Computed values

vdW-DF-C09 predicts that BAlP2 (P-4m2) has a CBM effective mass of 0.45 m_e.
DFT (PBEsol) gives WSi (Pm-3m, no. 221) (remark: without LO-TO splitting) a top zone-centre optical mode of 283 1/cm.
DFT (PBEsol) gives fcc strontium a mean atomic volume of 51.9 A^3/atom. When it is measured, the volume is 56.32 Å³/atom (diffraction).
DFT (PBEsol) gives L12 TiPd3 (Pm-3m, no. 221) (+1.6% uniaxial deformation along [001]) a D_calc of 10.49 g/cc, an average distance from each atom to its closest neighbor of 2.720 Å, a shortest center-to-vertex distance in the Ti coordination polyhedron of 2.720 Å, a longest Ti–X distance (X = first-shell neighbor) of 2.749 Å and a mean strain normal to the load axis of -0.530 %.
DFT (PBE) predicts that fcc Ca (Fm-3m) (+2% biaxial strain in the (111) plane) (remark: doubtful) has an isotropically averaged Drude plasma energy of 4.543 eV and an intraband plasma energy for polarisation parallel to the basal plane of 4.786 eV.
PBEsol0 gives ordered Cs0.75Rb0.25I (Pm-3m, no. 221) (remark: doubtful: it includes the strain energy of another functional's geometry) a ΔE_mix vs. Fm-3m RbI and Fm-3m CsI of 6.379 meV per atom.
DFT (PBEsol) predicts that ZrPtGe (F-43m) (+1% biaxial strain in the (111) plane) has a bulk modulus B of 151 GPa.
DFT (PBEsol) gives sodium indate (NaInO2) (R-3m, no. 166) a minimum optical phonon frequency ω_min at the Γ point (imaginary modes negative) of 146.6 1/cm, a lattice thermal conductivity at 300 K, averaged over x, y and z of 9.877 W/(m K), a κ_lat ⊥ c at 300 K of 12.48 W/(m K) and an orientation-averaged phonon thermal conductivity at 300 K for isotopically pure material of 9.888 W/(m K).